First-principles data

r2SCAN meta-GGA run on ordered BaHg₂Si₁.₅Ge₀.₅O₇ (Pm, #6) finished: volume = 15.3 Å³/atom
r2SCAN meta-GGA run on Al3 Cu12 Ti1 (Fmm2, #42), uniaxial strain ε = +1% along [100] finished: volume = 12.3 Å³/atom
MACE-MPA-0 (machine-learned potential) run on Ga1 O1 Y3 (Pm3̄m, #221) finished: volume = 20.9 Å³/atom
r2SCAN+D3(BJ) run on C₆H₁₂Cl₂HgN₄Te₃ (P1̄, #2) finished: volume = 13.9 Å³/atom
r2SCAN meta-GGA run on Cu2 Ge1 Mg1 Te4 (Amm2, #38) finished: volume = 28.7 Å³/atom
vdW-DF-cx run on Sn1 Ti1 (P6₃/mmc, #194) finished: volume = 26.7 Å³/atom
r2SCAN meta-GGA run on Ir1 Si1 Ti1 (Pnma, #62) finished: volume = 14.5 Å³/atom
SOGGA11 run on Ba2UCuO6 (Fm-3m) finished: volume = 15.1 Å³/atom
SevenNet-0 (machine-learned potential) run on Al4 Co3 Cu1 (P4/mmm, #123) finished: volume = 12.1 Å³/atom
HSE06 hybrid DFT run on ordered Mg₀.₅Zn₀.₅S (P3m1, #156) finished: volume = 21.3 Å³/atom
DFT (PBEsol) run on YPO4 (I41/amd) finished: volume = 10.2 Å³/atom [expt.: volume = 11.90 Å³/atom (diffraction)]
HSE06 hybrid DFT run on WAl8 (I4/mmm) finished: volume = 15.8 Å³/atom
r2SCAN+D3(BJ) run on C₁₀H₂₂Cl₄Se₂Sn (C2/c, #15), at 0.5 GPa finished: volume = 10.8 Å³/atom [expt.: C10H22Cl4Se2Sn (C2/c) at ambient pressure: volume = 11.67 Å³/atom (120 K, diffraction)]
MACE-MPA-0 (machine-learned potential) run on TiRuAl2 (F-43m) finished: volume = 14.8 Å³/atom
HSE06 hybrid DFT run on Ga6AlP6As (R3m), at 1 GPa finished: volume = 20.5 Å³/atom
r2SCAN meta-GGA run on As2 Ni7 Si1 (I4/mmm, #139) finished: volume = 12.1 Å³/atom
rev-vdW-DF2 run on H4Hg2N2BrCl (Pmm2) finished: volume = 16.0 Å³/atom
DFT (PBEsol) run on C1 Ge6 Si1 (P3m1, #156), -2.4% biaxial strain parallel to (0001) finished: volume = 18.9 Å³/atom
HSE06 hybrid DFT run on Ca₂SnO₄ (calcium orthostannate) (I4/mmm, #139), at 16 GPa finished: volume = 12.5 Å³/atom [expt.: Ca2SnO4 (Pbam) at ambient pressure: volume = 13.02 Å³/atom (diffraction)]
DFT (PBEsol) run on ordered Al₀.₅Ga₀.₅NbO₄ (Cm, #8), uniaxial strain ε = -0.5% along [001] finished: volume = 12.1 Å³/atom
r2SCAN+rVV10 run on Ge1 In1 Te3 (P3̄1m, #162) finished: volume = 32.0 Å³/atom
r2SCAN+D3(BJ) run on C₂₆H₂₆S₂ (P1̄, #2), at 1 GPa finished: volume = 8.4 Å³/atom [expt.: C26H26S2 (P-1) at ambient pressure: volume = 9.44 Å³/atom (120 K, diffraction)]
r2SCAN meta-GGA run on C1 N2 Nb1 W2 (Amm2, #38), uniaxial strain ε = -3% along [100] finished: volume = 10.3 Å³/atom
SevenNet-l3i5 (machine-learned potential) run on Cu1 Hf1 Zr1 (P4/nmm, #129) finished: volume = 19.1 Å³/atom
r2SCAN+rVV10 run on Ba2AuO2F (R-3m) (remark: doubtful: it relaxed to a cell whose proportions differ from the given one's by over 8%) finished: volume = 21.5 Å³/atom
DFT (PBEsol) run on Co3 Pu1 (R3̄m, #166), +0.5% biaxial strain parallel to (0001) (remark: doubtful) finished: volume = 13.4 Å³/atom
TM run on Pt3 Sb4 Sr2 Zr1 (P4̄m2, #115), +1.2% biaxial strain parallel to (001) finished: volume = 24.0 Å³/atom
r2SCAN meta-GGA run on SrScAgSSe2 (Cmcm) finished: volume = 23.1 Å³/atom
r2SCAN+D3(BJ) run on As2 Ca2 O10 U1 (C2/m, #12) finished: volume = 13.6 Å³/atom
DFT (PBEsol) run on ordered Hg₀.₇₅Zn₀.₂₅Te (Amm2, #38) finished: volume = 32.7 Å³/atom
rev-vdW-DF2 run on Hf3TiSe7Te (P3m1) finished: volume = 24.7 Å³/atom
SevenNet-l3i5 (machine-learned potential) run on BaPbHf2O6 (Fm-3m) finished: volume = 14.6 Å³/atom